HSE06 gives BaNb2O6 (Pbcn, No. 60) a calculated band gap of 5.0 eV. In experiments on BaNb2O6 (C2221), the band gap is 3.84 eV (powder, diffuse reflectance).